Simulation summary

## w-BN in P6₃mc
DFT (PBEsol) results
calculated minimum direct band gap: 8.204 eV
lab value: BN (hexagonal (layered), P63/mmc): smallest direct gap 6.42 eV (film, 300 K, photocurrent excitation spectroscopy)

## cubic PbCsI₃ in Pm-3m
DFT-LDA results
calculated minimum direct band gap: 0.927 eV

## GaAl₂In₃O₆, 2D sheet
HSE06@PBE results
calculated minimum direct band gap: 1.477 eV

## HfZrSe4 in C2/m, +1% biaxial strain in the (100) plane
HSE06@PBE results
remark: doubtful: the step to a band edge, which was taken from another method's bands, may not hold here
calculated minimum direct band gap: 1.006 eV